Benchmark for zinc blende ZnS

### Young's modulus
| source | value | notes |
|---|---|---|
| PBEsol+D3(BJ) | 91.1 GPa | calculated |
| DFT-LDA | 96.85 GPa | calculated |
| PET-MAD-S 1.6+D3(BJ) (machine-learned potential) | 89.99 GPa | calculated |
| measured | 75 GPa | zincblende |
| measured | 74.5 GPa | Cleartran grade |
| measured | 74 GPa | polycrystal, standard CVD |

### Lattice constant a
| source | value | notes |
|---|---|---|
| DFT-LDA | 5.304 Å | calculated |
| measured | 5.41 Å | quoted from Landolt-Börnstein |
| measured | 5.409 Å | cubic |

### Shear modulus
| source | value | notes |
|---|---|---|
| PET-MAD-S 1.6+D3(BJ) (machine-learned potential) | 34.41 GPa | calculated |
| PBEsol+D3(BJ) | 34.5 GPa | calculated |
| DFT-LDA | 36.93 GPa | calculated |
| measured | 31.8 GPa | β, polycrystal |
| measured | 31.2 GPa | β |
| measured | 33 GPa | cubic, polycrystal, 293 K |
| measured | 31.5 GPa | sphalerite, 298 K |